Calculated properties

| crystal | symmetry | system | observed | theory | result |
|---|---|---|---|---|---|
| NbTi$_3$Hf$_2$N$_6$ | C2/m | - | - | isotropic Eliashberg theory in PBEsol | isotropic Migdal–Eliashberg critical temperature 14.8 K |
| Sn$_4$Pa | P4/mmm | - | - | isotropic Eliashberg theory in PBEsol | isotropic Migdal–Eliashberg critical temperature 0.0 K |
| PSe$_2$ | P$\bar{3}$m1 | spin-orbit: if heavy | - | isotropic Eliashberg theory in r²SCAN | isotropic Migdal–Eliashberg critical temperature 2.5 K |
| NaCl-type ScSe | - | - | - | isotropic Eliashberg theory in PBEsol | isotropic Migdal–Eliashberg critical temperature 7.2 K |
| CrB-type VB | Cmcm | spin-orbit: if heavy | - | isotropic Eliashberg theory in r²SCAN | isotropic Migdal–Eliashberg critical temperature 0.0 K |
| Ta$_3$Ti | Pm$\bar{3}$n | spin-orbit: if heavy | - | Eliashberg theory (on r²SCAN's linear response, with PBEsol's spin-orbit correction) | isotropic Migdal–Eliashberg critical temperature 4.2 K; T$_c$ (anisotropic Eliashberg, r2SCAN, any SOC correction included) 4.6 K; electron-phonon coupling constant λ 0.76; Allen-Dynes logarithmic average frequency ω$_{ln}$ (r2SCAN, any SOC correction included) 11.7 meV; Sommerfeld constant from r2SCAN with any spin-orbit coupling correction included 18.90 mJ/(mol K²); clean-limit London penetration depth (r2SCAN, with any spin-orbit correction) 86 nm |
| ZrGe | Cmcm | spin-orbit: if heavy | - | isotropic Eliashberg theory in r²SCAN | isotropic Migdal–Eliashberg critical temperature 0.0 K |
| ScZr3MoTc7 | P3m1 | spin-orbit: if heavy | - | isotropic Eliashberg theory in r²SCAN | isotropic Migdal–Eliashberg critical temperature 17.4 K |
| Sn$_3$Lu | Cmcm | spin-orbit: if heavy | - | Eliashberg theory (on r²SCAN's linear response, with PBEsol's spin-orbit correction) | isotropic Migdal–Eliashberg critical temperature 0.2 K; T$_c$ (anisotropic Eliashberg, r2SCAN, any SOC correction included) 0.2 K; electron-phonon coupling constant λ 0.40; Allen-Dynes logarithmic average frequency ω$_{ln}$ (r2SCAN, any SOC correction included) 10.9 meV; Sommerfeld constant from r2SCAN with any spin-orbit coupling correction included 4.67 mJ/(mol K²); clean-limit London penetration depth (r2SCAN, with any spin-orbit correction) 49 nm |
| LiInPb2 | P4/mmm | spin-orbit: if heavy | - | Eliashberg theory (on r²SCAN's linear response, with PBEsol's spin-orbit correction) | isotropic Migdal–Eliashberg critical temperature 5.5 K; T$_c$ (anisotropic Eliashberg, r2SCAN, any SOC correction included) 5.6 K; electron-phonon coupling constant λ 1.29; Allen-Dynes logarithmic average frequency ω$_{ln}$ (r2SCAN, any SOC correction included) 5.3 meV; Sommerfeld constant from r2SCAN with any spin-orbit coupling correction included 9.23 mJ/(mol K²); clean-limit London penetration depth (r2SCAN, with any spin-orbit correction) 48 nm |
| Al$_9$Y$_2$La | R$\bar{3}$m | - | - | isotropic Eliashberg theory in r²SCAN | isotropic Migdal–Eliashberg critical temperature 0.1 K |
| rock-salt ScS | Fm-3m | spin-orbit: if heavy | superconducting temperature 4.8 K (by specific heat, on a polycrystal) | isotropic Eliashberg theory in r²SCAN | isotropic Migdal–Eliashberg critical temperature 8.2 K |